First-principles data

In the lab, Nb2N (P-31m) shows a formation enthalpy of -255.6 kJ/mol (298.15 K, combustion bomb calorimetry). SCAN+rVV10 gives β-diniobium nitride an enthalpy of formation of -1.11 eV/atom. rVV10 predicts that Ge2GaSbSe5 (space group R3m) has a density of states within about 0.2 eV of the Fermi energy of 0.254 states/eV per atom.